AsIn2P (#65) by HSE → calculated minimum direct energy gap 1.05 eV
tetragonal O3SrTi by HSE → calculated minimum direct energy gap 3.39 eV [expt.: band gap 3.26 eV (perovskite, single crystal, 3 K, optical absorption)]
AgN4Pa3S2 (#164) by HSE → calculated minimum direct energy gap 2.69 eV, calculated band gap in the presence of spin-orbit coupling 2.47 eV, D_calc 9.38 g/cm³, ΔE vs. competing phases 15 meV/atom
half-Heusler TiPtGe (F-43m) by HSE → calculated minimum direct energy gap 2.55 eV
CdCuO6Pt2 (#65) by HSE → calculated minimum direct energy gap 2.09 eV
O7P2V (#43) by r2SCAN+U → calculated minimum direct energy gap 2.55 eV
CaGeO3 wollastonite (#2) by HSE → calculated minimum direct energy gap 5.55 eV, calculated band gap in the presence of spin-orbit coupling 5.42 eV
O6PbSnSr2 (#14) by HSE → calculated minimum direct energy gap 2.38 eV, D_calc 7.15 g/cm³, ΔE vs. competing phases 7 meV/atom
C3Ga2N6 (#167) by HSE → calculated minimum direct energy gap 3.10 eV, calculated band gap in the presence of spin-orbit coupling 3.07 eV, D_calc 3.40 g/cm³, ΔE vs. competing phases 230 meV/atom
O8Ra2Si2Zr (#147) by HSE → calculated minimum direct energy gap 5.74 eV, calculated band gap in the presence of spin-orbit coupling 5.52 eV
Cd2Mg6S7Se (#156) by HSE → calculated minimum direct energy gap 2.46 eV
AgS2Sc (#62) by r2SCANh → calculated minimum direct energy gap 2.46 eV, calculated band gap in the presence of spin-orbit coupling 2.23 eV, D_calc 4.51 g/cm³, ΔE vs. competing phases 19 meV/atom